Simulation summary

formula, space group, system, experiment, theory, remark, result
Gd3 P4 Pd7, "C2/m, #12", -, -, PBE+U, -, max. atomic spin moment ms 6.900 μB
Hf3GeO8, C2/m, -, -, vdW-DF2, -, formation energy from the elements -3.21 eV atom⁻¹
Ge1 O8 Zr3, "I-42m, #121", "+1% uniaxial strain along [100], other dimensions held", -, SevenNet-l3i5+D3(BJ) (machine-learned potential), -, E(ε) − E(0) 1.119 meV per atom; uniaxial normal stress (compression negative) 3.228 GPa
Al1 Co1 Nb1 Ni1, "P4mm, #99", -, -, PBE, -, density of states within about 0.2 eV of the Fermi energy 0.672 states/eV per atom; average vF 3.275 10⁵ m/s; max. atomic spin moment ms 0.092 μB; spin polarisation in the vicinity of the Fermi level 4.75 %
Ni1 Ru2, "P6_3/mmc, #194", -, -, r2SCAN, -, density of states within about 0.2 eV of the Fermi energy 1.057 states/eV per atom
Na2O, Pn-3m, on the lattice of Ag2O, -, optB88-vdW, -, single-crystal elastic constant C11 40.42 GPa; single-crystal elastic constant C12 56.49 GPa; single-crystal elastic constant C44 9.35 GPa
Mg2 O6 Si1 Ti1, "R3, #146", "+2.4% uniaxial strain along [11-20], other dimensions held", -, PBEsol, doubtful, effective mass of electrons 5.00 m_e
Pb2 Pd1, "I4/mcm, #140", -, volume 22.95 Å³/atom (diffraction), PBE, -, V/N 24.2 Å³ per atom
SnGeSb4Se8, -, sheet, -, PBE, -, average nearest-neighbor distance 2.796 Å; thickness between the outermost atoms 10.75 Å; lattice parameter along the a axis 4.062 Å; length of lattice vector b 7.033 Å; average distance from the Se site to its first coordination shell 2.922 Å
Bi2InGaO6, P-6m2, -, -, MACE-MPA-0 (machine-learned potential), -, bulk modulus 134 GPa
Hf1 O6 Pb2 Ti1, "P4mm, #99", "+1.5% biaxial strain in the (100) plane, other dimensions held", -, r2SCAN, -, effective mass of electrons 0.62 m_e
Ti3C2Ge, P63/mmc, "-3% uniaxial strain along [1-100], other dimensions held", -, PET-OMAD-S (machine-learned potential), -, E(ε) − E(0) 11.43 meV per atom; uniaxial normal stress (compression negative) -10.47 GPa
orthorhombic tridymite (silicon dioxide), "C222_1, #20", +1.2% biaxial strain in the (001) plane, "unstrained SiO2 (quartz, P3121): band gap 9.0 eV (approximate)", PBE+D3(BJ), -, computed Eg 5.67 eV
B2 Ir3 Pt3 Ti2, "P4mm, #99", -, -, r2SCAN, -, density of states within about 0.2 eV of the Fermi energy 0.436 states/eV per atom
Mo3 S3 Se5 W1, "P3m1, #156", "+2.4% biaxial strain in the (0001) plane, other dimensions held", -, HSE06@PBE, -, computed Eg 0.80 eV
anatase-type SnO2, I41/amd, -, SnO2 (P42/mnm): volume 11.92 Å³/atom (diffraction), LDA, -, V/N 13.9 Å³ per atom